TiCoRhSn in F4̄3m / r2SCAN meta-GGA / volume 15.0 Å³ per atom
Rb3TlY2O6 in C2/m / r2SCAN meta-GGA / volume 17.0 Å³ per atom
LiCu₃O₄ in C2/m / r2SCAN+rVV10 / volume 9.5 Å³ per atom
perovskite BiRhO₃ / r2SCAN meta-GGA / volume 12.2 Å³ per atom
Li₂Fe₄O₇ in P1̄ / r2SCAN+U / volume 9.8 Å³ per atom
RbCuSb₂Te₄ in P2/m / r2SCAN+rVV10 / volume 32.8 Å³ per atom
Ca₃LaFe₄O₁₂ in Cm / r2SCAN meta-GGA / volume 11.0 Å³ per atom
Nb₂Ir₂GaAs in I4̄2d / r2SCAN meta-GGA / volume 17.9 Å³ per atom
K3GaF6 in Fm-3m / r2SCAN+rVV10 / volume 16.1 Å³ per atom [experiment: volume 16.26 Å³/atom (diffraction)]
CaSnSe₂ in R3̄m / r2SCAN+rVV10 / volume 26.8 Å³ per atom
imiterite Ag₂HgS₂ / r2SCAN meta-GGA / volume 20.8 Å³ per atom [experiment: volume 20.34 Å³/atom (diffraction)]
Fe₆CoGa in P4/mmm / r2SCAN meta-GGA / volume 11.9 Å³ per atom
LiMn₆Ga₂Ge₄ in P6/mmm / DFT (PBE) / volume 14.4 Å³ per atom
Li₂Mn(OH)₆ in R3 / r2SCAN+rVV10 / volume 6.9 Å³ per atom
ZnCo₄O₅ in P4̄m2 / r2SCAN+U / volume 11.9 Å³ per atom
Na₃HgF₅ in Cmmm / r2SCAN meta-GGA / volume 13.9 Å³ per atom